First-principles data

Compound	Symmetry	Case	Theory	Remark	Total magnetic moment per atom [μ_B/atom]	experiment
FeRuBi2O6	R3	-3% biaxial strain parallel to (11-20), zero out-of-plane strain	GGA-PBEsol	doubtful	0.20	-
CsNdNi4As4	C2/m	-	GGA-PBEsol	-	0.36	-
CrNiO3	R-3	-	r²SCAN	-	0.80	-
MoNbV2O8	Pm	-	r²SCAN	-	0.34	-
NiCo4Fe5	Cmmm	(001) biaxial strain, ε = +2.4%	RPBE	-	2.15	unstrained NiCo4Fe5 (alloy, Im-3m): saturation moment per atom = 2.126 μB (300 K, VSM saturation at room temperature)
AgFeF4	Cmmm	-0.5% uniaxial strain along [100]	GGA-PBEsol	-	0.00	-
HfFe6Ge6	P6/mmm	spins ferromagnetic	r2SCAN+rVV10	-	1.05	-
CrBr3	-	2D slab	SCAN	-	0.75	-
Fe2CoPd	P4/mmm	+1.6% uniaxial strain along [100]	r²SCAN	-	2.10	-
InAg3Eu4As4	P-6m2	pressure: 1 GPa	DFT-LDA	-	2.29	-
SbVO4	Cmmm	-	revPBE	-	0.30	-
EuPdRuAs2	P4/nmm	-	GGA-PBE	-	1.36	-
InZn3Co4Sc4	Amm2	-	GGA-PBE	-	0.24	-
MnTaB2	Amm2	fixed VMnB2 cell	GGA-PBE	-	0.32	-
MnFePt	P3m1	-	r²SCAN	not the ground state	2.28	-
MoMnCdAl9	P-6m2	-	optB88-vdW	-	0.09	-